Crystal; Space group; experiment; Theory; Average volume per atom [Å^3/atom]
FeWCl5; C2/c; volume = 22.21 Å³/atom (298 K, diffraction); r2SCAN+U+rVV10; 23.2
Ga₂RuHf; P2₁/m, monoclinic; -; r2SCAN; 16.2